Within vdW-DF-cx, monticellite (CaMgSiO4) (Pnma) is found to have a G_iso of 55.8 GPa, an E (polycrystalline average) of 142 GPa, a ν (polycrystalline) of 0.274, an elastic tensor component C11 of 147 GPa, an elastic tensor component C12 of 75.9 GPa and an elastic tensor component C13 of 58.9 GPa. Experiment gives it a shear modulus of 55.2 GPa (monticellite (olivine), single crystal, 298 K, isotropic average).
Within optB88-vdW, alpha-PbAlO(BO3) is found to have a G_iso of 49.7 GPa, an E (polycrystalline average) of 125 GPa, a ν (polycrystalline) of 0.256, an elastic tensor component C11 of 86.7 GPa, an elastic tensor component C12 of 36.0 GPa and an elastic tensor component C13 of 88.0 GPa.
zinc-blende mercury selenide (#216) was studied in optB86b-vdW, where its G_iso equals 11.8 GPa, its E (polycrystalline average) equals 32.6 GPa, its ν (polycrystalline) equals 0.385, its elastic tensor component C11 equals 55.0 GPa, its elastic tensor component C12 equals 43.3 GPa and its elastic tensor component C13 equals 43.3 GPa. Measurements on it find a shear modulus of 14.8 GPa (isotropic average of measured elastic constants), a Poisson's ratio of 0.361 (isotropic average of measured elastic constants), a C11 of 62.2 GPa (zinc blende, 292 K, ultrasound) and a C12 of 44 GPa (300 K).
tetragonal thallium indium diselenide (#140) was studied in PBE, where its G_iso equals 10.8 GPa, its E (polycrystalline average) equals 27.9 GPa, its ν (polycrystalline) equals 0.294, its elastic tensor component C11 equals 33.7 GPa, its elastic tensor component C12 equals 14.5 GPa and its elastic tensor component C13 equals 11.3 GPa. Experiment gives it a C11 of 42.11 GPa (single crystal, ultrasonic pulse-echo overlap), a C12 of 12.59 GPa (single crystal, ultrasonic pulse-echo overlap) and a C13 of 8.93 GPa (single crystal, ultrasonic pulse-echo overlap).
Within r²SCAN+D3, α-strontium phosphate (#166) is found to have a G_iso of 53.2 GPa, an E (polycrystalline average) of 136 GPa, a ν (polycrystalline) of 0.276, an elastic tensor component C11 of 167 GPa, an elastic tensor component C12 of 66.9 GPa and an elastic tensor component C13 of 58.1 GPa.
chalcopyrite copper gallium telluride (#122) was studied in r²SCAN+D4, where its G_iso equals 28.5 GPa, its E (polycrystalline average) equals 73.3 GPa, its ν (polycrystalline) equals 0.285, its elastic tensor component C11 equals 81.4 GPa, its elastic tensor component C12 equals 44.7 GPa and its elastic tensor component C13 equals 44.7 GPa. When CuGaTe2 (I-42d) is measured, the Young's modulus is 60.4 GPa (chalcopyrite, ultrasound).
diamond-cubic germanium was studied in r²SCAN0, where its G_iso equals 61.6 GPa, its E (polycrystalline average) equals 147 GPa, its ν (polycrystalline) equals 0.193, its elastic tensor component C11 equals 140 GPa, its elastic tensor component C12 equals 49.3 GPa and its elastic tensor component C13 equals 49.3 GPa. In experiments on it, the shear modulus is 55.3 GPa, the Young's modulus is 131.6 GPa (isotropic aggregate from single-crystal data), the Poisson's ratio is 0.278 (close to -s12/s11, cube-axis value), the C11 is 128.53 GPa (single crystal, 293 K, high purity) and the C12 is 48.26 GPa.
Within HSE06+D3, cubic Hf3N4 (I-43d) is found to have a G_iso of 162 GPa, an E (polycrystalline average) of 405 GPa, a ν (polycrystalline) of 0.247, an elastic tensor component C11 of 499 GPa, an elastic tensor component C12 of 151 GPa and an elastic tensor component C13 of 151 GPa.
hexagonal tantalum diboride was studied in optB88-vdW, where its G_iso equals 185 GPa, its E (polycrystalline average) equals 459 GPa, its ν (polycrystalline) equals 0.244, its elastic tensor component C11 equals 582 GPa, its elastic tensor component C12 equals 142 GPa and its elastic tensor component C13 equals 212 GPa. When TaB2 (P6/mmm) is measured, the shear modulus is 228 GPa (powder) and the Young's modulus is 550 GPa.
Within r2SCAN, KTP-type rubidium titanyl phosphate is found to have a G_iso of 55.2 GPa, an E (polycrystalline average) of 137 GPa, a ν (polycrystalline) of 0.245, an elastic tensor component C11 of 166 GPa, an elastic tensor component C12 of 44.8 GPa and an elastic tensor component C13 of 50.1 GPa.
InVO4 (indium vanadate) (#63) was studied in rVV10, where its G_iso equals 40.1 GPa, its E (polycrystalline average) equals 103 GPa, its ν (polycrystalline) equals 0.279, its elastic tensor component C11 equals 192 GPa, its elastic tensor component C12 equals 61.1 GPa and its elastic tensor component C13 equals 68.9 GPa.
Within PBE, YbTe (Fm-3m) is found to have a G_iso of 27.3 GPa, an E (polycrystalline average) of 66.1 GPa, a ν (polycrystalline) of 0.209, an elastic tensor component C11 of 99.4 GPa, an elastic tensor component C12 of 7.2 GPa and an elastic tensor component C13 of 7.2 GPa.
chalcopyrite cadmium tin arsenide (#122) was studied in r²SCAN+D4, where its G_iso equals 25.7 GPa, its E (polycrystalline average) equals 67.1 GPa, its ν (polycrystalline) equals 0.304, its elastic tensor component C11 equals 79.3 GPa, its elastic tensor component C12 equals 45.8 GPa and its elastic tensor component C13 equals 46.4 GPa. When it is measured, the Young's modulus is 75 GPa.
Within revPBE, pyrite-type PtSb2 (Pa-3) is found to have a G_iso of 53.7 GPa, an E (polycrystalline average) of 136 GPa, a ν (polycrystalline) of 0.270, an elastic tensor component C11 of 200 GPa, an elastic tensor component C12 of 48.1 GPa and an elastic tensor component C13 of 48.1 GPa. Experiment gives it a C11 of 260 GPa (pyrite, single crystal, 298 K, ultrasonic pulse-echo) and a C12 of 68 GPa (pyrite, single crystal, 298 K, ultrasonic pulse-echo).
Within optB88-vdW, B2 thallium(I) bromide is found to have a G_iso of 10.5 GPa, an E (polycrystalline average) of 27.7 GPa, a ν (polycrystalline) of 0.315, an elastic tensor component C11 of 41.9 GPa, an elastic tensor component C12 of 16.5 GPa and an elastic tensor component C13 of 16.5 GPa. Experimentally, it has a shear modulus of 8.79 GPa (CsCl type, single crystal, 300 K, Hill average of single-crystal constants, ultrasonic pulse), a Young's modulus of 24 GPa, a Poisson's ratio of 0.32, a C11 of 37.8 GPa (cubic, single crystal, 293 K) and a C12 of 14.8 GPa (single crystal, 293 K, ultrasonic).
Ca5(PO4)3F (calcium fluoride phosphate) (#176) was studied in BEEF-vdW, where its G_iso equals 40.0 GPa, its E (polycrystalline average) equals 102 GPa, its ν (polycrystalline) equals 0.280, its elastic tensor component C11 equals 126 GPa, its elastic tensor component C12 equals 35.6 GPa and its elastic tensor component C13 equals 57.2 GPa. In experiments on Ca5(PO4)3F (P63/m), the shear modulus is 46.4 GPa (apatite, powder, natural mineral, isotropic compact, extrapolated from high pressure to full density, ultrasonic wave propagation), the Young's modulus is 120 GPa (fluorapatite, mineral, ultrasonic), the Poisson's ratio is 0.27 (fluorapatite, isotropic polycrystal average), the C11 is 141 GPa (fluorapatite, 298 K), the C12 is 45 GPa (apatite) and the C13 is 56 GPa (apatite).
orthorhombic potassium cyanide (#59) was studied in r²SCAN0, where its G_iso equals 6.10 GPa, its E (polycrystalline average) equals 16.4 GPa and its ν (polycrystalline) equals 0.345.
Within r²SCAN+D3, EuB6 (europium hexaboride) (#221) is found to have a G_iso of 119 GPa, an E (polycrystalline average) of 286 GPa, a ν (polycrystalline) of 0.204, an elastic tensor component C11 of 464 GPa, an elastic tensor component C12 of 9.0 GPa and an elastic tensor component C13 of 9.0 GPa. As measured, EuB6 (Pm-3m) has a C11 of 415 GPa (single crystal, 200 K, ultrasonic) and a C12 of 42 GPa (single crystal, 200 K, ultrasonic).
rock-salt rubidium iodide (#225) was studied in r²SCAN+rVV10, where its G_iso equals 5.94 GPa, its E (polycrystalline average) equals 15.4 GPa, its ν (polycrystalline) equals 0.297, its elastic tensor component C11 equals 33.2 GPa, its elastic tensor component C12 equals 2.4 GPa and its elastic tensor component C13 equals 2.4 GPa. Measurements on it find a shear modulus of 5.03 GPa (NaCl structure, polycrystal, 298 K, Voigt-Reuss-Hill average of single-crystal constants, from single-crystal elastic constants), a Young's modulus of 13.04 GPa (NaCl structure, polycrystal, 298 K, Voigt-Reuss-Hill average of single-crystal constants, from single-crystal elastic constants), a Poisson's ratio of 0.303 (rock salt, 298 K, Hill average of measured single-crystal constants, ultrasonic pulse), a C11 of 25.6 GPa (rock-salt, single crystal, 300 K) and a C12 of 3.75 GPa (rock salt, single crystal).
Within r²SCAN+U, Ca2CuO3 (dicalcium cuprate) (#71) is found to have a G_iso of 70.9 GPa, an E (polycrystalline average) of 179 GPa, a ν (polycrystalline) of 0.261, an elastic tensor component C11 of 193 GPa, an elastic tensor component C12 of 38.0 GPa and an elastic tensor component C13 of 47.7 GPa.
zinc-blende ZnSe (#216) was studied in PBE+D3, where its G_iso equals 27.5 GPa, its E (polycrystalline average) equals 72.1 GPa, its ν (polycrystalline) equals 0.310, its elastic tensor component C11 equals 85.5 GPa, its elastic tensor component C12 equals 52.0 GPa and its elastic tensor component C13 equals 52.0 GPa. Experiment gives ZnSe (F-43m) a shear modulus of 29.1 GPa, a Young's modulus of 71 GPa (298 K, Irtran 4), a Poisson's ratio of 0.28 (polycrystal, CVD), a C11 of 85 GPa (cubic, single crystal, 298 K) and a C12 of 48.8 GPa (cubic, 293 K).
LaB6 (Pm-3m) was studied in PBE+D3, where its G_iso equals 137 GPa, its E (polycrystalline average) equals 329 GPa, its ν (polycrystalline) equals 0.198, its elastic tensor component C11 equals 492 GPa, its elastic tensor component C12 equals 25.8 GPa and its elastic tensor component C13 equals 25.8 GPa. Experimentally, it has a Young's modulus of 478.56 GPa (293 K), a Poisson's ratio of 0.2, a C11 of 453.3 GPa (single crystal, 300 K, sound velocity) and a C12 of 18 GPa (single crystal, 200 K, ultrasonic).
Within vdW-DF3-opt2, TiP-type molybdenum monocarbide is found to have a G_iso of 141 GPa, an E (polycrystalline average) of 373 GPa, a ν (polycrystalline) of 0.320, an elastic tensor component C11 of 522 GPa, an elastic tensor component C12 of 166 GPa and an elastic tensor component C13 of 319 GPa. In experiments on MoC (hexagonal), the Poisson's ratio is 0.204.
dolomite calcium magnesium carbonate was studied in r²SCAN0, where its G_iso equals 50.1 GPa, its E (polycrystalline average) equals 129 GPa, its ν (polycrystalline) equals 0.291, its elastic tensor component C11 equals 222 GPa, its elastic tensor component C12 equals 74.2 GPa and its elastic tensor component C13 equals 64.3 GPa. When it is measured, the shear modulus is 45.7 GPa (dolomite, single crystal, 298 K, isotropic average), the Young's modulus is 116.6 GPa (dolomite), the Poisson's ratio is 0.3 (dolomite, isotropic polycrystal average), the C11 is 205 GPa (ultrasonic), the C12 is 71 GPa (dolomite) and the C13 is 57.4 GPa (dolomite, 298 K).
Within PBE+D3, wolframite-type indium niobate is found to have a G_iso of 61.9 GPa, an E (polycrystalline average) of 165 GPa, a ν (polycrystalline) of 0.335, an elastic tensor component C11 of 245 GPa, an elastic tensor component C12 of 139 GPa and an elastic tensor component C13 of 140 GPa.
Within MS2, zinc-blende InAs (F-43m) is found to have a G_iso of 27.4 GPa, an E (polycrystalline average) of 70.6 GPa, a ν (polycrystalline) of 0.290, an elastic tensor component C11 of 79.4 GPa, an elastic tensor component C12 of 44.2 GPa and an elastic tensor component C13 of 44.2 GPa. Measurements on InAs (F-43m) find a shear modulus of 28 GPa, a Young's modulus of 74 GPa, a Poisson's ratio of 0.28 (polycrystal), a C11 of 82.39 GPa and a C12 of 45.26 GPa (zinc blende, 300 K).
hexagonal chromium monohydride was studied in RPBE, where its G_iso equals 153 GPa, its E (polycrystalline average) equals 378 GPa, its ν (polycrystalline) equals 0.233, its elastic tensor component C11 equals 413 GPa, its elastic tensor component C12 equals 158 GPa and its elastic tensor component C13 equals 133 GPa.
1T-titanium diselenide (#164) was studied in PBEsol, where its G_iso equals 25.9 GPa, its E (polycrystalline average) equals 62.7 GPa, its ν (polycrystalline) equals 0.209, its elastic tensor component C11 equals 115 GPa, its elastic tensor component C12 equals 25.7 GPa and its elastic tensor component C13 equals 14.1 GPa. Experiment gives TiSe2 (P-3m1) a C11 of 120 GPa (trigonal, single crystal, inelastic neutron scattering) and a C12 of 42 GPa (trigonal, single crystal, inelastic neutron scattering).
filled skutterudite LaRu4P12 was studied in vdW-DF2, where its G_iso equals 86.2 GPa, its E (polycrystalline average) equals 209 GPa, its ν (polycrystalline) equals 0.214, its elastic tensor component C11 equals 232 GPa, its elastic tensor component C12 equals 67.2 GPa and its elastic tensor component C13 equals 67.2 GPa.
Within LDA, h-holmium manganite is found to have a G_iso of 79.9 GPa, an E (polycrystalline average) of 210 GPa, a ν (polycrystalline) of 0.312, an elastic tensor component C11 of 247 GPa, an elastic tensor component C12 of 124 GPa and an elastic tensor component C13 of 148 GPa.
Ta (tantalum) (#229) was studied in optB88-vdW, where its G_iso equals 57.1 GPa, its E (polycrystalline average) equals 156 GPa, its ν (polycrystalline) equals 0.369, its elastic tensor component C11 equals 262 GPa, its elastic tensor component C12 equals 168 GPa and its elastic tensor component C13 equals 168 GPa. Experiment gives Ta (Im-3m) a shear modulus of 68.9 GPa, a Young's modulus of 190 GPa (wire, 0.08 mm diameter), a Poisson's ratio of 0.342 (bcc), a C11 of 260.9 GPa (single crystal, 300 K, adiabatic) and a C12 of 161 GPa (single crystal, 300 K).
Within LAK, rock-salt barium oxide (#225) is found to have a G_iso of 37.3 GPa, an E (polycrystalline average) of 95.7 GPa, a ν (polycrystalline) of 0.284, an elastic tensor component C11 of 127 GPa, an elastic tensor component C12 of 47.7 GPa and an elastic tensor component C13 of 47.7 GPa. Experiment gives it a shear modulus of 35.4 GPa, a Poisson's ratio of 0.282 (rock salt, 280 K, adiabatic, Hill average of single-crystal constants, ultrasonic pulse), a C11 of 125.7 GPa (single crystal, 293 K, ultrasonic) and a C12 of 48.1 GPa (single crystal, 293 K, ultrasonic).